{"formula": "Au₂Ta₂P₃Cl₃", "sg": "No. 38", "xc": "DFT-PBE", "density [g/cm³]": 8.095, "mean distance to the nearest neighbour [Å]": 2.488, "lattice constant a [Å]": 9.180, "lattice constant b [Å]": 3.209, "lattice constant c [Å]": 13.30, "mean distance from the Au site to its 4 nearest neighbours [Å]": 2.572}
{"formula": "YAlO3", "sg": "Imma", "case": "+1.5% uniaxial strain along [001]", "xc": "DFT-PBEsol", "theoretical band gap [eV]": 4.22}
{"formula": "Sc₂PbZrO₆ (scandium lead zirconium oxide)", "sg": "No. 123", "xc": "DFT-PBE", "remark": "doubtful", "electron effective mass [electron masses]": 0.45}
{"formula": "La4CoCd", "sg": "F-43m", "xc": "DFT-PBE", "formation energy [eV per atom]": -0.20}
{"formula": "Sn2PbSi5", "sg": "Cmm2", "case": "on the lattice of Sn2GeSi5", "xc": "DFT-r2SCAN", "mean distance to the nearest neighbour [Å]": 2.423, "mean distance from the Pb site to its 4 nearest neighbours [Å]": 2.633}
{"formula": "palladium", "xc": "DFT-PBE", "density of states within about 0.2 eV of the Fermi level [states/eV per atom]": 2.245, "mean Fermi velocity [10⁵ m/s]": 2.748, "shear modulus (Hill average) [GPa]": 43.60, "Young's modulus (Hill average) [GPa]": 120.4, "elastic constant C11 [GPa]": 200.9, "elastic constant C12 [GPa]": 152.9, "measured": "shear modulus 48 GPa (polycrystal, 298 K), Young's modulus 121 GPa (isotropic mean value), C11 222.13 GPa (single crystal, 293 K, ultrasonic), C12 176 GPa (single crystal, 300 K)"}
{"formula": "Ba₂LaNbO₆ (barium lanthanum niobium oxide)", "sg": "No. 12", "xc": "SevenNet-0+D3(BJ) (machine-learned potential)", "shear modulus (Hill average) [GPa]": 38.99, "Young's modulus (Hill average) [GPa]": 105.5, "Poisson's ratio (Hill average)": 0.353, "longitudinal speed of sound in a polycrystal [km/s]": 5.305, "transverse speed of sound in a polycrystal [km/s]": 2.525, "elastic Debye temperature [K]": 333.1}
{"formula": "rhombohedral aluminium carbide", "case": "biaxially strained by -3% in the (0001) plane", "xc": "PW91", "theoretical band gap [eV]": 1.24, "measured": "unstrained Al4C3 (R-3m): band gap 2.3 eV (single crystal, optical absorption)"}
{"formula": "W3MoS3Se5", "sg": "P3m1", "case": "-2% uniaxial strain along [11-20]", "xc": "HSE06@PBE", "theoretical smallest direct gap [eV]": 2.042}
{"formula": "Hf₂ZrTaO₈ (hafnium zirconium tantalum oxide)", "sg": "No. 21", "xc": "DFT-PBE", "volume [Å³ per atom]": 14.1}
{"formula": "YHf₂Zr intermetallic", "sg": "No. 25", "case": "uniaxially strained by +3.6% along [001]", "xc": "DFT-PBEsol", "remark": "without LO-TO splitting", "highest zone-center phonon [cm⁻¹]": 164}
{"formula": "MgCdSTe", "sg": "P3m1", "case": "+2% biaxial strain in the (0001) plane", "xc": "PBE+D3(BJ)", "energy relative to the unstrained cell [meV/atom]": 5.039, "mean in-plane stress, positive in tension [GPa]": 1.377}
{"formula": "ScVMnOs intermetallic", "sg": "No. 216", "xc": "PBE+rVV10L", "remark": "doubtful", "magnetic moment [μB per atom]": 0.17}
{"formula": "Ca₂In₂O₅ (calcium indium oxide)", "sg": "No. 15", "xc": "DFT-PBE", "remark": "doubtful: it includes the strain energy of another functional's geometry", "formation energy [eV per atom]": -2.04}
{"formula": "double perovskite barium yttrium niobate", "xc": "DFT-r2SCAN", "volume [Å³ per atom]": 15.1, "measured": "volume 14.99 Å³/atom (diffraction)"}
{"formula": "Ba₂ZrPbO₆ (barium zirconium lead oxide)", "sg": "No. 225", "case": "-3% equibiaxial strain in (001), other strain components zero", "xc": "r²SCAN+rVV10", "theoretical smallest direct gap [eV]": 3.158}
{"formula": "SnSeS", "sg": "No. 74", "xc": "PET-OMat-S (machine-learned potential)", "volume [Å³ per atom]": 26.0}
{"formula": "InB₅N₆", "sg": "No. 156", "xc": "DFT-PBE", "density of states within about 0.4 eV of the Fermi level [states/eV per atom]": 0.131}
{"formula": "Ge₃Si₃N₈", "sg": "No. 166", "case": "biaxially strained by +1.5% in the (0001) plane", "xc": "HSE06@PBE", "theoretical band gap [eV]": 2.76}
{"formula": "MgCdZn₂O₄ (magnesium cadmium zinc oxide)", "sg": "No. 25", "case": "-3% equibiaxial strain in (100), other strain components zero", "xc": "HSE06@PBE", "theoretical smallest direct gap [eV]": 2.576}
{"formula": "HgZnS2", "sg": "P3m1", "xc": "r²SCAN+D3(BJ)", "theoretical band gap [eV]": 0.80}
{"formula": "Li₂AgNbO₄ (lithium silver niobium oxide)", "sg": "No. 187", "case": "under 8 GPa", "xc": "DFT-PBEsol", "theoretical band gap [eV]": 0.00}
{"formula": "W₄Se₇Te", "sg": "No. 6", "case": "biaxially strained by -1.6% in the (001) plane", "xc": "GFN1-xTB (tight binding)", "remark": "doubtful: it relaxed to a cell whose proportions differ from the given one's by over 8%", "volume [Å³ per atom]": 18.4}
{"formula": "ScCu₂InO₄ (scandium copper indium oxide)", "sg": "No. 12", "xc": "DFT-r2SCAN", "formation energy [eV per atom]": -1.97}